Computed values

compound  space group  system  functional  remark  result  lab value
rock-salt ZnS  Fm-3m  -1.6% biaxial strain in the (001) plane  r2SCAN+D3(BJ)  -  volume 15.6 Å³ per atom  unstrained ZnS (16-layer polytype, P63mc): volume 19.78 Å³/atom (diffraction)
C12Cl8N4S2  C2/m  -  SevenNet-l3i5+D3(BJ) (machine-learned potential)  doubtful: it relaxed to a cell whose proportions differ from the given one's by over 8%  volume 17.6 Å³ per atom  -
Na<sub>2</sub>ScBiSe<sub>2</sub>S<sub>2</sub>  P2/m, no. 10  -  PBEsol  -  volume 23.1 Å³ per atom  -
mercury sulfide  P4<sub>2</sub>/mnm, no. 136  -  r2SCAN  -  energy of formation -0.16 eV per atom  HgS (P3121): formation enthalpy -58.2 kJ/mol, or -0.302 eV/atom (298 K, red form)
Y<sub>3</sub>CuSe<sub>6</sub>  P-1, no. 2  uniaxial strain ∥ [001]: +2%  HISS  -  volume 25.4 Å³ per atom  -
Zn<sub>4</sub>S<sub>2</sub>SeTe  P3m1, no. 156  uniaxial strain ∥ [0001]: -1%  r2SCAN  -  computed smallest direct gap 0.845 eV  -
Ir<sub>7</sub>Al<sub>3</sub>  C2/m, no. 12  biaxially strained by -1% in the (010) plane  r2SCAN  -  longest distance from Ir to its first shell of neighbours 3.033 Å; strain normal to the (010) plane 0.937 %  -
IrAgCu<sub>2</sub>Al<sub>4</sub>  P3m1, no. 156  uniaxial strain ∥ [0001]: -0.8%  r2SCAN  -  volume 14.9 Å³ per atom  -
KGaTe<sub>2</sub>  Cccm, no. 66  -  r2SCAN  -  volume 36.4 Å³ per atom  -
SrPd<sub>2</sub>Si<sub>2</sub>  P4/nmm, no. 129  -  r2SCAN  -  energy of formation -0.74 eV per atom  -
KNiGaF<sub>6</sub>  P312, no. 149  parallel spins  PBEsol  -  largest spin moment on one atom 1.668 μB  -
paraelectric barium aluminate  -  uniaxial strain ∥ [0001]: +2.4%  HSE06  doubtful  hole mass (harmonic mean over directions) 1.968 m_e  -